- δ-AuSn: PBE formation energy per atom -0.19 eV/atom [expt.: formation enthalpy = -30.45 kJ/mol (Δ, 273 K)]
- trigonal Sc$_{3}$InAl$_{2}$N$_{6}$ [P3m1]: PET-OMAD-S (machine-learned potential) formation energy per atom -1.40 eV/atom
- D88 V$_{5}$Si$_{3}$: PBE formation energy per atom -0.54 eV/atom [expt.: V5Si3 (I4/mcm): formation enthalpy = -395 kJ/mol, or -0.512 eV/atom]
- cubic VMn$_{2}$Sn [Fm$\bar{3}$m]: SevenNet-0 (machine-learned potential) formation energy per atom -0.03 eV/atom
- monoclinic CuScBr$_{4}$ [C2/m]: PBE+D3(BJ) formation energy per atom -1.37 eV/atom
- rhombohedral Al$_{2}$PBi [R3m]: PET-OMat-S (machine-learned potential) formation energy per atom -0.14 eV/atom
- orthorhombic Si$_{3}$TiO$_{8}$ [Cmmm]: SevenNet-0 (machine-learned potential) formation energy per atom -2.06 eV/atom
- tetragonal LuGaO$_{3}$ [I4/mcm]: MACE-MPA-0 (machine-learned potential) formation energy per atom -2.72 eV/atom
- 2H-SiC [P6$_{3}$mc]: revPBE (remark: doubtful: it includes the strain energy of another functional's geometry) formation energy per atom -0.27 eV/atom [expt.: SiC (β, cubic, F-43m): formation enthalpy = -65.3 kJ/mol (298 K)]
- tetragonal ordered Hf$_{0.5}$Ti$_{0.5}$O$_{2}$ [P4/nbm], started as P4/nbm: MACE-MPA-0+D3(BJ) (machine-learned potential) formation energy per atom -3.48 eV/atom [expt.: HfTiO4 (orthorhombic alpha-PbO2 type, disordered, Pbcn): formation enthalpy = -2034 kJ/mol (powder, 298 K, oxide-melt solution calorimetry with tabulated oxide enthalpies)]
- Y6InAlN8 [C2/m]: PET-MAD-S 1.6+D3(BJ) (machine-learned potential) formation energy per atom -1.68 eV/atom
- rhombohedral ErNbC$_{2}$ [R$\bar{3}$m]: r²SCAN (remark: doubtful: it includes the strain energy of another functional's geometry) formation energy per atom -0.62 eV/atom
- Ga3PAs2 [P63mc]: PBEsol formation energy per atom -0.33 eV/atom
- monoclinic LiAg$_{3}$Al$_{4}$O$_{8}$ [C2]: PBEsol formation energy per atom -2.12 eV/atom
- CsPbCl$_{2}$Br perovskite [P4/mmm]: PET-OMAD-S+D3(BJ) (machine-learned potential) formation energy per atom -1.56 eV/atom
- orthorhombic ordered Sn$_{0.3}$Ge$_{0.3}$Si$_{0.4}$ [Imm2]: PBEsol formation energy per atom 0.10 eV/atom